First-principles data

Q: What does r2SCAN give for ZnZr2As (No. 129) (remark: the magnetic order is undecided)?
A: The maximum on-site magnetic moment is 0.08 Bohr magnetons, the μ_0M_s is 0.03 T, the magnitude of the spin polarization at the Fermi level is 6 % and the lowest energy among non-FM spin configurations, referenced to FM is 1 meV per magnetic atom.

Q: What does r²SCAN+rVV10 give for La3ScS6 (R-3)?
A: The r2SCAN-BTE κ_l ∥ a at 300 K is 3.04 W/mK, the lattice thermal conductivity along the b axis at 300 K (BTE, r2SCAN) is 3.04 W/mK, the lattice thermal conductivity along the c axis at 300 K (BTE, r2SCAN) is 2.12 W/mK, the thermal-conductivity-weighted median phonon mean free path at 300 K from r2SCAN BTE calculations is 73.9 nm, the isotopically pure average lattice thermal conductivity at 300 K (r2SCAN, BTE) is 2.74 W/mK and the relative weight of four-phonon processes in the scattering of heat-conducting phonons at 300 K (r2SCAN Boltzmann transport) is 4.8 %.

Q: What does perturbation theory (r²SCAN) give for Y2CSe (No. 194) (temperature: 600, bands: hse06, carriers: electrons, doping: 19)?
A: The ion-clamped dielectric constant passed to AMSET is 12.3.

Task: estimate the r²SCAN+D4 result for Lu2CI2 (No. 166).
Answer: shear modulus μ 22 GPa and E-modulus 55 GPa

Q: What does r²SCAN+rVV10 give for the Cd2GeSiAs4 (116) surface (No. 82)?
A: The surface energy γ is 0.82 J/m2.

Task: estimate the HSE06+D3 result for Al2GeSe (No. 122).
Answer: calculated minimum direct band gap 1.95 eV, calculated band gap including spin-orbit coupling 1.73 eV, D_calc 3.72 g cm⁻³ and energy relative to the most stable decomposition products 46 meV/atom

Q: What does r2SCAN give for Au8GeS6 (Pna21)?
A: The heat of formation is -0.06 eV per atom.

Q: What does AMSET without the carriers' screening of phonons (r²SCAN's bands fitted to HSE06's, with spin-orbit coupling) give for AlCdSbS (No. 160)?
A: The μ_p at 300 K from AMSET is 183 cm2/V·s, the peak thermoelectric power factor (PF) for holes calculated with AMSET at 300 K is 5.3 μW/(cm K²), the AMSET thermopower at 300 K for 10¹⁹ cm⁻³ hole doping is 184 uV/K, the p-type zT_max at 300 K for an assumed κ_lat is 0.14, the AMSET hole mobility along the second-best axis at 300 K is 264 cm2/V·s and the inverse hole lifetime due to polar phonons in the impurity-free crystal at 300 K is 32.5 per ps.

Task: estimate the r2SCAN result for Nb3N2 (No. 71).
Answer: calculated bandgap 0.00 eV

Task: estimate the r2SCAN result for Sm2Al3Ge4 (Cmce).
Answer: heat of formation -0.50 eV per atom

Task: estimate the HSE06 result for Ca6SiO8 (No. 225).
Answer: calculated minimum direct band gap 4.52 eV

Task: estimate the r2SCAN result for Sr3AsP (No. 62).
Answer: shear modulus μ 25 GPa and E-modulus 61 GPa

Task: estimate the r2SCAN result for In2PdSr (No. 63).
Answer: cell volume per atom 24.7 A^3/atom

Q: What does HSE06 give for InHg2CuSe4 (No. 121)?
A: The calculated minimum direct band gap is 0.29 eV, the D_calc is 6.86 g cm⁻³ and the energy relative to the most stable decomposition products is 4 meV/atom.

Q: What does r2SCAN give for AlPtO4 (No. 65) (temperature: 300)?
A: The relative weight of four-phonon processes in the scattering of heat-conducting phonons at 300 K (r2SCAN Boltzmann transport) is 3.0 %, the thermal-conductivity-weighted median phonon mean free path at 300 K from r2SCAN BTE calculations is 108.7 nm and the r2SCAN gain in phonon thermal conductivity at 300 K with all elements monoisotopic is 1.39 %.

Q: What does r2SCAN give for strontium peroxide (SrO2) (No. 11) (spin polarisation off)?
A: The cell volume per atom is 14.4 A^3/atom.
Experimentally, SrO2 (I4/mmm) has a volume of 13.76 Å³/atom (diffraction).

Q: What does optB86b-vdW give for CaLiAs (No. 62)?
A: The D_calc is 3.35 g cm⁻³ and the energy relative to the most stable decomposition products is -84 meV/atom.

Task: estimate the HSE06 result for Mg3TeSe2 (Cc).
Answer: calculated minimum direct band gap 3.26 eV

Q: What does Boltzmann equation in r²SCAN+U, with Ga's mass set to 52 give for UGa2O6 (No. 162) (temperature: 300, grain: 20, mass of: Ga, mass: 52.0)?
A: The directionally averaged κ_L at 300 K from the r2SCAN+U phonon BTE with one element's mass altered is 13.60 W/mK, the phonon thermal conductivity κ_ph in the best heat-conducting direction at 300 K with the mass of one atomic species altered (Boltzmann transport, r2SCAN with a Hubbard U correction) is 14.37 W/mK, the smallest principal value of the lattice thermal conductivity tensor at 300 K from the Boltzmann transport equation with r²SCAN+U and a modified mass for one element is 13.21 W/mK, the lattice thermal conductivity anisotropy ratio κ_max/κ_min at 300 K (BTE, r2SCAN+U, one element's mass changed) is 1.09, the isotopically pure κ_lat at 300 K (orientational average, phonon BTE, r²SCAN+U, mass substitution on one element) is 13.62 W/mK and the average phonon linewidth-to-frequency ratio at 300 K from the r2SCAN+U Boltzmann transport equation with the mass of one element modified is 1.84 %.

Task: estimate the r2SCAN result for Bi3O2S3 (No. 12).
Answer: magnetic moment 0.00 μB per atom

Task: estimate the r²SCAN with the coupling to phonons result for Zn4La (No. 63).
Answer: Sommerfeld coefficient γ (r2SCAN, SOC-corrected where applicable) 9.08 mJ/(mol K²)

Q: What does HSE06 give for InSe3 (P2/c)?
A: The calculated bandgap is 2.02 eV.

Task: estimate the r²SCAN, with HSE06's ε∞ result for GaGd3O6 (No. 36).
Answer: highest phonon frequency at Γ with the non-analytical term correction 679 1/cm and Δn(0) 0.12

Q: What does derived from AMSET without the carriers' screening of phonons (r²SCAN's bands fitted to HSE06's, with spin-orbit coupling), and from the phonons' Boltzmann equation (r²SCAN+rVV10) give for ZnMgS2 (No. 122) (temperature: 300)?
A: The peak p-type ZT at 600 K with the lattice thermal conductivity scaled from 300 K is 0.108.